rhombohedral BaTiO3 [R3m], uniaxial strain ∥ [0001]: +3%
functional: GW (G₀W₀@PBE)
computed smallest direct gap: 4.433 eV
observed: unstrained BaTiO3 (P4mm): smallest direct gap 3.05 eV (298 K, optical absorption)

TiSeTe, 2D sheet
functional: r2SCAN
computed smallest direct gap: 0.950 eV

ordered W0.25Mo0.75O3 [Pm], biaxially strained by -2.4% in the (001) plane
functional: r2SCAN+rVV10
computed smallest direct gap: 2.398 eV

tetragonal LaVO4 [I41/amd], biaxially strained by +3% in the (100) plane
functional: HSE06
computed smallest direct gap: 4.447 eV

SnCSi2O8 [C2], biaxially strained by -1.5% in the (010) plane
functional: HSE06@PBE
computed smallest direct gap: 4.769 eV

Mo2S3Se [P-6m2]
functional: HSE06@PBE
computed smallest direct gap: 1.522 eV

ordered PbTe0.75Se0.25 [Pm-3m]
functional: mBJ
computed smallest direct gap: 0.416 eV

ordered Mg0.75Zn0.25S [C2/m], biaxially strained by -1.2% in the (010) plane
functional: LAK
computed smallest direct gap: 2.785 eV

CsSb4F13 [I-4]
functional: PBE
computed smallest direct gap: 4.824 eV

sodium mercury oxide (Na2HgO2) [I4/mmm]
functional: HSE06@PBE
computed smallest direct gap: 3.273 eV

Pb3Si3N8 [R3], on the lattice of Ge3Si3N8
functional: LAK
computed smallest direct gap: 2.038 eV

HfZrTi2O8 [C222], -3% uniaxial strain along [010]
functional: mBJ
computed smallest direct gap: 3.099 eV

Na4H3F [Pm-3m], uniaxial ε_[110] = +1%, ε_⊥ = 0
functional: rev-vdW-DF2
computed smallest direct gap: 4.810 eV

cubic PbHfO3
functional: HSE06@PBE
computed smallest direct gap: 3.535 eV
observed: PbHfO3 (perovskite, Pbam): band gap 3.4 eV (optical measurement)

NbS2Cl2, 2D sheet
functional: HSE06@PBE
computed smallest direct gap: 2.637 eV

PbGeSTe [Pmm2], at the lattice parameters of PbSnSTe
functional: revPBE
computed smallest direct gap: 0.240 eV